DFT results

## L12 PtNi₃
PBEsol results
electronic DOS in a window of about ±0.2 eV centered on the Fermi energy: 1.667 states/eV per atom
spin polarization near the Fermi level: -69.59 %
maximum spin magnetic moment on a single atom: 0.725 Bohr magnetons

## Hf₃S₄Se₂ (space group Cm, No. 8), isolated sheet, number of layers: 2
PBE+D3(BJ) results
valence band maximum below the vacuum level: 5.84 eV

## Zn₂SiGeN₄ (space group Pc, No. 7)
LDA results
electron effective mass: 0.28 m₀

## hcp Ru (space group P6₃/mmc, No. 194), neutral Ru vacancy (v(Ru)), 36-atom supercell
PBE results
average outward relaxation of the first-neighbor shell around the defect: -0.002 Å
largest displacement of a host atom: 0.027 Å

## CsRbH2 (space group P4/mmm)
HSE06@PBE results
calculated bandgap: 2.97 eV

## Ba₂ZrTiO₆ (space group P4mm, No. 99)
rSCAN results
electron effective mass: 0.68 m₀

## PtPdSi₂ (010) (space group Pmn2₁, No. 31), thickness t = 16.7 Å
PBEsol results
WF: 4.94 eV

## SnSSe (space group P2₁/m, No. 11), isolated sheet, 1L
LDA results
valence band maximum below the vacuum level: 6.33 eV

## Ga₂TeSe (space group R3m, No. 160), isolated sheet, number of layers: 4
LDA results
calculated bandgap: 0.24 eV
experimental value: GaTe0.5Se0.5 (alloy, monoclinic, C2/m): band gap 1.8 eV (nanostructure, photoluminescence)

## TiSi (space group Cmmm, No. 65), neutral missing Ti atom (v(Ti)), 32-atom supercell
r2SCAN results
electronic DOS in a window of about ±0.4 eV centered on the Fermi energy: 0.587 states/eV per atom

## PtPdCo₂ (space group Pmmm, No. 47)
PBE results
a-axis length: 2.681 Å
b lattice parameter: 3.738 Å
cell length c: 5.365 Å
crystal density: 12.95 g/cc
average nearest-neighbor distance ⟨dNN⟩: 2.653 Å
shortest interatomic distance d_min: 2.644 Å

## SrTiO₃ (space group R3m, No. 160)
SevenNet-0+D3(BJ) (machine-learned potential) results
largest normal-mode wavenumber at the simulation cell's Brillouin-zone center: 817.2 cm⁻¹

## L10 CoPt (space group P4/mmm, No. 123)
PBEsol results
electronic DOS in a window of about ±0.2 eV centered on the Fermi energy: 1.165 states/eV per atom
average vF: 3.691 10⁵ m/s
spin polarization near the Fermi level: -66.87 %
maximum spin magnetic moment on a single atom: 2.003 Bohr magnetons
experimental value: ordered moment 1.7 μB (for Co, on a powder)

## YInSi₂O₇ (space group C2, No. 5)
MACE-MPA-0 (machine-learned potential) results
atomic volume: 12.9 A^3/atom

## AlBN₂, isolated sheet
rSCAN results
valence band maximum below the vacuum level: 5.58 eV

## Li₃Al₂GaO₆ (space group C2/m, No. 12)
PBE results
E_form: -2.44 eV per atom

## IrPtGeSi (space group Pmn2₁, No. 31)
PBEsol results
electronic DOS in a window of about ±0.2 eV centered on the Fermi energy: 0.141 states/eV per atom

## Ga₄InAs₅ (space group I4̄, No. 82)
GFN1-xTB (tight binding) results
atomic volume: 24.2 A^3/atom

## WSTe (space group P6̄m2, No. 187), neutral missing Te atom (v(Te)), vs. pure elements, 24 atoms/cell
MACE-MPA-0+D3(BJ) (machine-learned potential) results
defect formation energy: 1.49 eV

## CuPt-ordered Ga₂PAs, substitutional Sb impurity at the As site (Sb(As)), substitution level 1/7
PET-OMAD-S (machine-learned potential) results
energy of substitution: 0.66 eV

## MoAs (space group I41md), P substituting for As, under +0.5% of biaxial strain in the (001) plane, 25% P
PBEsol results
a-axis length: 3.343 Å
cell length c: 11.21 Å
mean dopant-site bond length (CN = 6): 2.497 Å
lattice volume change on a per-atom basis: -1.989 %

## GeSi₁₁ (space group P3m1, No. 156)
SCAN results
calculated largest energy gap near the Fermi level: 0.571 eV
calculated E_LUMO − E_HOMO: 0.571 eV

## delafossite PtCoO₂ (112̄0), thickness t = 7.1 Å
rev-vdW-DF2 results
WF: 4.83 eV

## monoclinic ZrO2 (space group P21/c), (001) surface, 10.6 Å film
HSE06@PBE results
calculated bandgap: 5.83 eV
experimental value: bulk ZrO2 (P21/c): band gap 5.5 eV